According to DFT (r2SCAN), AlN in F$\bar{4}$3m, cubic has a formation enthalpy of -1.6 eV/atom. Experiment gives AlN (P63mc) a formation enthalpy of -318 kJ/mol (298 K, Kubaschewski thermochemical tables).
At the DFT (r2SCAN) level, Zr4Al3C6 in P63/mmc shows a formation enthalpy of -0.7 eV/atom.
At the DFT (r2SCAN) level, TiV5 in P-1 shows a formation enthalpy of 0.0 eV/atom.
At the DFT (r2SCAN) level, Mn$_{2}$BaO$_{3}$ in Immm, orthorhombic shows a formation enthalpy of -2.2 eV/atom.
At the HSE06+D3 level, CdCuAgSiS$_{4}$ in I$\bar{4}$, tetragonal shows a formation enthalpy of -0.6 eV/atom.
According to r2SCAN+rVV10, Ca$_{3}$Cs$_{2}$I$_{8}$ in P$\bar{1}$, triclinic (spin-restricted) has a formation enthalpy of -1.8 eV/atom.
At the DFT (r2SCAN) level, ZrGe in Pnma shows a formation enthalpy of -0.9 eV/atom.
According to r2SCAN+U, V$_{3}$ZrO$_{9}$ in Cc, monoclinic has a formation enthalpy of -2.7 eV/atom.
At the DFT (r2SCAN) level, Mn$_{2}$SiB$_{2}$ in Cmmm, orthorhombic shows a formation enthalpy of -0.3 eV/atom.
At the revTPSS level, CaGe in Cmcm, orthorhombic shows a formation enthalpy of -0.7 eV/atom.
According to DFT (r2SCAN), antiperovskite Co3SnC in Pm-3m has a formation enthalpy of 0.1 eV/atom.
According to r2SCAN+U, Mo$_{4}$O$_{11}$ in Pc, monoclinic has a formation enthalpy of -1.9 eV/atom. Measurements on Mo4O11 (phase not stated) find a formation enthalpy of -2809.3 kJ/mol, or -1.9411 eV/atom (298 K).
According to DFT (r2SCAN), Al$_{4}$Co$_{2}$Mn in I4/mmm, tetragonal has a formation enthalpy of -0.4 eV/atom.
At the DFT (r2SCAN) level, V$_{5}$SiB$_{2}$ in I4/mcm, tetragonal shows a formation enthalpy of -0.8 eV/atom.
At the DFT (r2SCAN) level, Ba$_{4}$AsS$_{2}$ in Cmcm, orthorhombic (spin-restricted) shows a formation enthalpy of -1.8 eV/atom.
According to DFT (r2SCAN), pyrite-type MgF$_{2}$ has a formation enthalpy of -3.8 eV/atom. When MgF2 (P42/mnm) is measured, the formation enthalpy is -3.8811 eV/atom (298 K).
According to DFT (r2SCAN), T1-Mo$_{5}$Si$_{3}$ has a formation enthalpy of -0.4 eV/atom. Experimentally, it has a formation enthalpy of -310.2 kJ/mol, or -0.4019 eV/atom (tetragonal).
At the DFT (r2SCAN) level, GaAcO$_{3}$ in Pm$\bar{3}$m, cubic shows a formation enthalpy of -3.0 eV/atom.
According to r2SCAN+rVV10, zinc-blende BeS in F-43m has a formation enthalpy of -1.2 eV/atom. Measurements on BeS (F-43m) find a formation enthalpy of -56 kcal/mol (zincblende, 298.15 K, solution calorimetry).
According to DFT (r2SCAN), MgAl2GeN4 in Pmn21 has a formation enthalpy of -1.2 eV/atom.
At the DFT (PBEsol) level, Au$_{3}$Ag$_{2}$ in P4/m, tetragonal shows a formation enthalpy of -0.1 eV/atom.
According to r2SCAN+rVV10, ordered Hg$_{0.75}$Cd$_{0.25}$S in P$\bar{4}$3m, cubic has a formation enthalpy of -0.3 eV/atom.
According to r2SCAN+rVV10, Sr$_{3}$SiO$_{5}$ in P4/ncc, tetragonal (spin-restricted) has a formation enthalpy of -3.3 eV/atom.
At the DFT (r2SCAN) level, Sr2PbO4 in Pbam shows a formation enthalpy of -2.3 eV/atom. When it is measured, the formation enthalpy is -1565 kJ/mol (powder, 298.15 K, isoperibol solution calorimetry in 6M HCl).
According to DFT (r2SCAN), V$_{2}$NbO$_{6}$ in P1, triclinic has a formation enthalpy of -2.7 eV/atom.
At the hybrid DFT (HSE06) level, Al$_{6}$Na$_{8}$Si$_{6}$O$_{25}$ in R3, rhombohedral shows a formation enthalpy of -2.7 eV/atom.
At the DFT (r2SCAN) level, β-Ga$_{2}$O$_{3}$ shows a formation enthalpy of -2.1 eV/atom. In experiments on Ga2O3 (C2/m), the formation enthalpy is -260.3 kcal/mol (β, 298 K).
According to DFT (r2SCAN), O3-TiNaO$_{2}$ in R$\bar{3}$m, rhombohedral has a formation enthalpy of -2.7 eV/atom.
According to DFT (r2SCAN), Ba3As14 in P21/c has a formation enthalpy of -0.6 eV/atom.
According to DFT (r2SCAN), Ti$_{2}$ZrO in Cmmm, orthorhombic has a formation enthalpy of -1.6 eV/atom.
At the DFT (r2SCAN) level, IrCaF$_{6}$ in R$\bar{3}$, rhombohedral shows a formation enthalpy of -2.6 eV/atom.
According to r2SCAN+rVV10, Bi$_{3}$AcS$_{6}$ in P2$_{1}$/m, monoclinic has a formation enthalpy of -1.0 eV/atom.